Compound & Symmetry & System & Theory & Remark & Result & experiment \\
\hline
monoclinic SnHfO4 & P21/m & (010) face, 5.2 Å film & PBE0@PBE & - & electron affinity 3.9 eV & - \\
tetragonal Hf3Ge2 & P4/mbm & (100) face, 14.2 Å film & GGA-PBEsol & - & work function 3.9 eV & - \\
orthorhombic KCs3P2O6F2 & Pmn21 & - & GGA-PBEsol & - & energy of formation -2.5 eV/atom & - \\
cubic HgZnFe6C2 & Fm-3m & - & MACE-MPA-0 (machine-learned potential) & - & bulk modulus 222 GPa & - \\
rhombohedral boron nitride & - & 2D form, 2 layers & GGA-PBE & - & theoretical smallest direct gap 4.511 eV & BN (hexagonal (h-BN), P63/mmc): smallest direct gap = 6.45 eV (film, doped, 300 K, photocurrent excitation spectroscopy) \\
trigonal AlGaIn4N6 & P3m1 & neutral V(N) defect (site 6 of 6), 36-atom cell & r²SCAN & doubtful & net spin moment of the cell 0.122 μB; largest spin moment on one atom 0.012 μB & - \\
rhombohedral aluminum carbide & R-3m & neutral V(C) defect (6-fold site), under +1.5% of biaxial strain in the (0001) plane, 49-atom cell, Al-rich & MACE-MPA-0 (machine-learned potential) & - & defect formation energy 1.0 eV & - \\
tetragonal ordered Sc0.5In0.5N & I41/amd & (001) face, 6.8 Å film & WC & doubtful: it includes the strain energy of another functional's geometry & surface energy 1.1 J/m2 & - \\
YNbO4 & P2/c & - & r²SCAN & - & theoretical smallest direct gap 4.132 eV & YNbO4 (C2/c): band gap = 4.1 eV \\
rhombohedral ordered Sn0.1Si0.4Ge0.5 & R3m & neutral V(Ge) defect (site 4 of 5), 30-atom cell & GGA-PBEsol & - & density of states within about 0.4 eV of the Fermi level 0.203 states/eV per atom & - \\
orthorhombic Pb2Cs2Cl3IBr2 & Pmm2 & - & r2SCAN+SOC & doubtful: it includes the strain energy of another functional's geometry & energy of mixing from Cs2Pb2Cl3Br3 and Cs2Pb2Cl3I3 in the Pmmm structure 7.863 meV/atom & - \\
pilsenite (Bi4Te3) & - & (11-20) face, 6.7 Å film & MACE-MPA-0 (machine-learned potential) & - & surface energy 0.3 J/m2 & - \\
orthorhombic Ag2SO4 & Fddd & - & r²SCAN & - & lattice constant a 5.560 Å; lattice constant b 10.97 Å; lattice constant c 12.52 Å; density 5.424 g/cm³; mean distance to the nearest neighbour 1.733 Å; mean distance from S to its 4 nearest neighbours 1.484 Å & a = 5.82 Å (oF56, on the paper's own axes), density = 5.45 g/cm³ (orthorhombic, 302.4 K) \\
Pt3S3TeSe2 & - & sheet & GGA-PBEsol & doubtful: it includes the strain energy of another functional's geometry & energy of mixing from PtSSe and PtSTe as such sheets -2.972 meV/atom & - \\
rhombohedral InSbSeTe2 & R3m & neutral V(Sb) defect, 35-atom cell, from the pure elements & SevenNet-0+D3(BJ) (machine-learned potential) & - & defect formation energy 1.2 eV & - \\
orthorhombic Zn3Ni3Ge2 & Pmm2 & Si(Ge) defect (site 1 of 2), 12.5% Si & r²SCAN & - & lattice constant a 4.255 Å; lattice constant b 5.319 Å; lattice constant c 4.455 Å; mean distance from the doped site to its 12 nearest neighbours 2.569 Å; change in volume per atom -0.697 % & - \\
rhombohedral AlGaIn2O6 & R3 & neutral Li(i) defect, 40-atom cell, from the pure elements & GGA-PBE & - & defect formation energy 0.5 eV & - \\
W2S2SeTe & P3m1 & neutral Se-on-Te antisite, 24-atom cell, from the pure elements & r2SCAN+D3(BJ) & - & defect formation energy -1.1 eV & - \\
NiZnSn2 & P-3m1 & under -2% of biaxial strain in the (0001) plane & GGA-PBEsol & - & density of states within about 0.4 eV of the Fermi level 0.394 states/eV per atom & - \\
trigonal ZrHfCN & P3m1 & Mo(Hf) defect, 1 in 9 & SevenNet-0 (machine-learned potential) & - & substitution energy 2.4 eV & - \\
trigonal ordered MoSe0.5Te1.5 & P3m1 & neutral V(Se) defect, 24-atom cell, from the pure elements & rev-vdW-DF2 & - & defect formation energy 3.4 eV & - \\
trigonal AlGa2P3 & P3m1 & (11-20) face, 7.7 Å film & HSE06@PBE & - & theoretical band gap 1.9 eV & - \\
hexagonal ordered Ge0.75Si0.25 & P63mc & (10-10) face, 3.5 Å film, hydrogen-capped & DFT-LDA & - & electron affinity 3.5 eV & - \\
CoAgAl2 & P4/mmm & - & PET-OMat-S (machine-learned potential) & - & elastic constant C44 61.72 GPa & - \\
inverse spinel magnesium gallate & Imma & neutral Ga(Mg) defect, 28-atom cell & r²SCAN & - & theoretical widest gap near the Fermi level 3.216 eV; theoretical gap between filled and empty levels 0.000 eV & - \\
rhombohedral TiHfPbMgO6 & R3m & - & GGA-PBE & - & density 6.891 g/cm³; mean distance to the nearest neighbour 2.010 Å; lattice constant a 5.650 Å; lattice constant c 14.48 Å; mean distance from Mg to its 3 nearest neighbours 2.050 Å & - \\
hexagonal WSTe & P-6m2 & neutral V(Te) defect, 24-atom cell & HSE & - & theoretical gap between filled and empty levels 0.036 eV & - \\
monoclinic VBrCl & Cm & neutral Cl(Br) defect, 36-atom cell & PBE+D3(BJ) & - & net spin moment of the cell 0.000 μB; largest spin moment on one atom 2.329 μB & - \\
tetragonal Ga2Ag & P4/mmm & neutral V(Ag) defect, 24-atom cell, Ga-rich & MACE-MPA-0 (machine-learned potential) & - & defect formation energy 0.1 eV & - \\
K2NaAu3Sb2 & R-3m & - & PET-MAD-S 1.6 (machine-learned potential) & - & elastic constant C11 36.91 GPa; elastic constant C12 13.80 GPa; elastic constant C13 16.48 GPa; elastic constant C33 49.54 GPa; elastic constant C44 5.79 GPa; highest zone-centre vibration of the computed cell 189.8 cm⁻¹ & - \\
Na2BaMgP2O8 & P-3 & - & PBE+D3 & doubtful: it includes the strain energy of another functional's geometry & energy of formation -2.8 eV/atom & - \\
monoclinic CdPdHf4 & C2/m & (100) face, 17.8 Å film & r²SCAN & - & theoretical band gap 0.0 eV & - \\